Crystal  Symmetry  Case  measured  Method  Remark  Result
molybdenum tungsten oxide (MoWO6)  P4mm  -3.6% axial strain along [110] at fixed cross-section  -  GLLB-SC  doubtful: the cells may differ in a second way, such as a distortion that only some of them made, so their differences needn't come from the stated change  hole effective mass (harmonic mean over directions) 2.328 m₀
stannite SnMnCu2S4  I-42m  -  -  MACE-MPA-0 (machine-learned potential)  -  cell volume per atom 21 A^3/atom
SnHfSrBaO6  P4_2/mmc  -  -  GGA-PBEsol  -  electron effective mass 0.34 m₀
barium calcium fluoride (BaCa2F6)  P-3m1  -  -  HSE06@PBE  -  calculated band-gap energy 8.8 eV
Mg2SO  P4/mmm  +0.5% equibiaxial strain in (001)  -  GGA-PBE  -  cell volume per atom 14 A^3/atom
zirconium tin selenide (Zr5Sn3Se)  P6_3/mcm  +0.8% equibiaxial strain in (0001)  -  GGA-PBEsol  -  cell parameter a 8.610 Å; c-axis lattice parameter 5.955 Å; crystal density 7.741 g cm⁻³; avg. NN distance r_NN 2.844 Å; smallest first-neighbour distance of zirconium 2.703 Å; longest Zr bond length in the first coordination shell 3.193 Å
SnSi4Ge5  I-4  -  -  GLLB-SC  -  hole effective mass (harmonic mean over directions) 0.143 m₀
SnSi4C5  P3m1  -  -  PBE+D3  doubtful: it includes the strain energy of another functional's geometry  E_f 0.1 eV per atom
SbSBr  Pnma  under biaxial strain of +2% in the (010) plane, other dimensions fixed  -  PBE+D3(BJ)  -  hole effective mass (harmonic mean over directions) 0.790 m₀; strain energy per atom 2.536 meV per atom; average in-plane stress (tensile positive) 0.785 GPa
lead aluminum zirconium oxide (PbAl2ZrO6)  P4/mmm  -  -  SCAN  -  electron effective mass 0.72 m₀
SnGeSe2  P2_1/m  -  -  DFT-LDA  doubtful  electron effective mass 0.19 m₀
magnesium cadmium selenide (MgCd2Se3)  P2_1  +0.5% uniaxial strain parallel to [010]  -  vdW-DF  -  hole effective mass (harmonic mean over directions) 0.376 m₀
hafnium zirconium titanium oxide (Hf2ZrTiO8)  Pm  under biaxial strain of -2.4% in the (001) plane, other dimensions fixed  -  PET-MAD-S 1.6 (machine-learned potential)  -  strain energy per atom 15.53 meV per atom; average in-plane stress (tensile positive) -9.883 GPa
cerium tin oxide (CeSnO4)  C2/c  -  -  SevenNet-0 (machine-learned potential)  -  lowest optical phonon frequency at Γ (imaginary shown as negative) 103.0 cm-1
GeZrSi2O8  I-4m2  -  -  GGA-PBE  -  E_f -2.4 eV per atom
rutile GeO2  P42/mnm  +0.5% biaxial strain in the (001) plane  unstrained GeO2 (P42/mnm): electronic permittivity = 4.4 (along c); unstrained GeO2 (tetragonal, rutile, P42/mnm): refractive index = 2.05  PBE+D3(BJ)-ATM  -  lowest optical phonon frequency at Γ (imaginary shown as negative) 147.9 cm-1; direction-averaged optical dielectric constant 4.542; directionally averaged long-wavelength refractive index 2.131